GeSnC2 (space group P-6m2); DFT (LDA); volume 16 Å³/atom
InN; PET-OMAD-S (machine-learned potential); volume 16 Å³/atom; vs experimental value: volume 15.39 Å³/atom (diffraction)
O$_5$Ta$_2$ (space group Pmm2), -2% (001) biaxial strain; PET-OMAD-S+D3(BJ) (machine-learned potential); volume 12 Å³/atom; vs experimental value: unstrained O5Ta2 (Pmmm): volume 12.73 Å³/atom (diffraction)
Cd$_2$HgSTe$_2$ (space group Imm2); DFT-PBEsol; volume 31 Å³/atom